Computed values

Formula; Case; Method; Average volume per atom [Å³ per atom]; lab value
nickel (Ni); -; PBE; 10.9; volume = 10.94 Å³/atom (293 K, diffraction)
niobium metal (Nb); pressure: 16 GPa; PBE; 16.7; Nb (Im-3m) at ambient pressure: volume = 18.07 Å³/atom (diffraction)